DFT results

orpiment (As2S3) [P21/c], on the r2SCAN+rVV10 structure / evGW0 / theoretical energy band gap 3.1 eV [experiment: band gap 2.5 eV (monoclinic)]
perite BiClO2Pb, geometry optimized with r2SCAN / GLLB-SC / theoretical energy band gap 3.9 eV [experiment: optical gap 2.45 eV (at an unstated temperature, by diffuse reflectance, on a powder)]
P2Pd3S8 [P-3m1], structure relaxed with r2SCAN+rVV10 / G0W0 from r²SCAN / theoretical energy band gap 2.6 eV [experiment: band gap 2.2 eV]
bismuthinite (Bi2S3) [Pnma], structure relaxed with r2SCAN+rVV10 / HSE06, changed by as much as spin-orbit coupling changes the semilocal one / theoretical energy band gap 1.5 eV [experiment: band gap 1.3 eV (298 K)]
O21Se6Sr4V2 [Fdd2], geometry optimized with r2SCAN / CAM-B3LYP / theoretical energy band gap 7.3 eV [experiment: band gap 2.66 eV (powder, UV-vis diffuse reflectance)]
bixbyite In2O3 / HSE / theoretical energy band gap 2.7 eV [experiment: band gap 2.8 eV (indirect)]
alpha-Fe2O3 [R-3c] / LDA / theoretical energy band gap 0.0 eV [experiment: band gap 2.2 eV (hematite)]
In3Ru [P42/mnm] / AM05 / theoretical energy band gap 0.2 eV
alpha-B3BiO6 / SCAN / theoretical energy band gap 4.1 eV [experiment: band gap 4.55 eV (single crystal)]
Cd2SnO4 [Pbam] / B3LYP / theoretical energy band gap 2.2 eV
B1 BrLi, geometry optimized with r2SCAN / DD-r²SCANH with spin-orbit coupling / theoretical energy band gap 7.6 eV [experiment: band gap 7.6 eV (NaCl structure)]
BaV2O6·H2O [P212121], geometry optimized with r2SCAN / an optimally tuned hybrid with spin-orbit coupling / theoretical energy band gap 6.7 eV
zircon-type LuO4P / B3LYP / theoretical energy band gap 8.2 eV [experiment: band gap 8.27 eV (approximate)]
Bi12O20Ti [I23], geometry optimized with r2SCAN / LC-ωPBE / theoretical energy band gap 8.3 eV [experiment: band gap 3.1 eV (optical absorption edge)]
CsIO3 [R3m], geometry optimized with r2SCAN / HSE06 with spin-orbit coupling / theoretical energy band gap 4.1 eV [experiment: band gap 4.2 eV (powder)]
CaMn2O4 [Pbcm] / r²SCAN0 / theoretical energy band gap 4.9 eV
P2Se6Sn2 [P21/c], structure relaxed with r2SCAN+rVV10 / HSE06 with spin-orbit coupling / theoretical energy band gap 1.7 eV [experiment: band gap 1.73 eV (single crystal)]
Magnéli phase O7Ti4, lattice parameters and atomic positions from r2SCAN+U / r²SCAN0 / theoretical energy band gap 2.3 eV [experiment: O7Ti4 (phase not stated): optical gap 0.25 eV (low-temperature phase, approximate, optical absorption onset)]
HgCl [I4/mmm], on the r2SCAN+rVV10 structure / PBE0 / theoretical energy band gap 4.0 eV [experiment: band gap 3.5 eV]
stannite Cu2ZnGeSe4 [I-42m] / B3LYP / theoretical energy band gap 0.9 eV [experiment: Cu2ZnGeSe4 (phase not stated): band gap 1.63 eV (direct)]
BaMn2P2 [I4/mmm] / HSEsol / theoretical energy band gap 0.9 eV
FeSi2 [Cmce] / HSEsol / theoretical energy band gap 1.6 eV [experiment: band gap 0.85 eV (β, direct, approximate)]
K3NaSe8Sn3 [P4/nbm] / MS2 / theoretical energy band gap 1.9 eV [experiment: K3NaSe8Sn3 (tetragonal): band gap 2.2 eV]
gamma-Ge3N4 [Fd-3m] / MS2 / theoretical energy band gap 2.5 eV
pyrite-type MnTe2 / r²SCAN+rVV10, corrected for spin-orbit coupling / theoretical energy band gap 0.0 eV
Se5SnSr2 [P21212] / HSE / theoretical energy band gap 1.9 eV
CoBr2 [P-3m1], on the r2SCAN+U+rVV10 structure / r²SCANh / theoretical energy band gap 3.0 eV [experiment: CoBr2 (P-3m1): band gap 3.0 eV (film, 1 layer, scanning tunnelling spectroscopy)]
Li2O3Si [Cmc21], geometry optimized with r2SCAN / HSE / theoretical energy band gap 7.2 eV
MoO7TeZn2 [P21], geometry optimized with r2SCAN / HSE / theoretical energy band gap 4.8 eV
Cu2ZnSnS4 [I-4], on the r2SCAN structure / HSE / theoretical energy band gap 1.3 eV
tetragonal scheelite BiO4V [I41/a], geometry optimized with r2SCAN / mTASK / theoretical energy band gap 2.9 eV
vacancy-ordered double perovskite Cs2SnBr6 [Fm-3m], on the r2SCAN+rVV10 structure / QSGW / theoretical energy band gap 4.3 eV